Calculated properties

* Sn2In2Ag7 (C2/m): r²SCAN ΔE_f 0.08 eV per atom
* C12H11Cl2HgNO3 (P-1): r²SCAN+rVV10 ΔE_f -0.28 eV per atom
* AuICl4 (C2/c): r²SCAN+rVV10 ΔE_f -0.36 eV per atom
* RhCaSi4 (C2/m): r²SCAN ΔE_f -0.47 eV per atom
* Ga12MnLa4 (Im-3m): r²SCAN ΔE_f -0.56 eV per atom
* Bi2RhZr4 (I4/mcm): r²SCAN ΔE_f -0.56 eV per atom
* Ba3La2UAs6 (C2/m): r²SCAN+rVV10 ΔE_f -1.42 eV per atom
* Al4Nb2La (I4/mmm): r²SCAN ΔE_f -0.40 eV per atom
* Ni8GeP2 (Immm): r²SCAN ΔE_f -0.34 eV per atom
* AlCo2LaC (Cmcm): r²SCAN ΔE_f -0.21 eV per atom
* Sc4GaCBi (Cmcm): r²SCAN ΔE_f -0.77 eV per atom
* IrCoCrMo (Pmmm): r²SCAN ΔE_f -0.02 eV per atom
* Rh2Ni6Cr3 (P-1): r²SCAN ΔE_f 0.02 eV per atom
* TaIrSr2O6 (Fm-3m): r²SCAN ΔE_f -2.67 eV per atom
* PdP2O6 (C2/c): r²SCAN ΔE_f -1.84 eV per atom
* Ti3CuZn2 (P4/mmm): r²SCAN ΔE_f -0.20 eV per atom
* K4PaPu3S8 (R-3m): r²SCAN+rVV10 ΔE_f -1.93 eV per atom
* Pd5In2Ga (Pbam): r²SCAN ΔE_f -0.61 eV per atom
* Bi5MoZr10 (I422): r²SCAN ΔE_f -0.38 eV per atom
* Sr2Rh2Cu15 (R-3m): r²SCAN ΔE_f -0.04 eV per atom
* GaSrTlF6 (P312): r²SCAN ΔE_f -3.09 eV per atom
* RbGe (P-43n): r²SCAN ΔE_f -0.28 eV per atom
* AlBiBa2S5 (Pnma): r²SCAN+rVV10 ΔE_f -1.68 eV per atom
* PuNaCs2Br6 (Fm-3m): r²SCAN+rVV10 ΔE_f -2.00 eV per atom
* Ti8Zn (I4/mmm): r²SCAN ΔE_f -0.01 eV per atom
* Al2K2H2O3 (C2/m): r²SCAN ΔE_f -1.99 eV per atom
* Pd3MgLa2Sb4 (P-4m2): r²SCAN ΔE_f -0.91 eV per atom
* Cs5Np2F12 (P-1): r²SCAN+U ΔE_f -3.48 eV per atom
* Y4GaTe3 (Cmmm): r²SCAN+rVV10 ΔE_f -1.42 eV per atom
* C14 Laves phase CaLi2: r²SCAN ΔE_f -0.02 eV per atom [lab value: formation enthalpy -8.701 kJ/mol (solution calorimetry in liquid Sn)]
* InY2La (I-4m2): r²SCAN ΔE_f -0.31 eV per atom
* IrRhTi2 (Cmcm): r²SCAN ΔE_f -0.90 eV per atom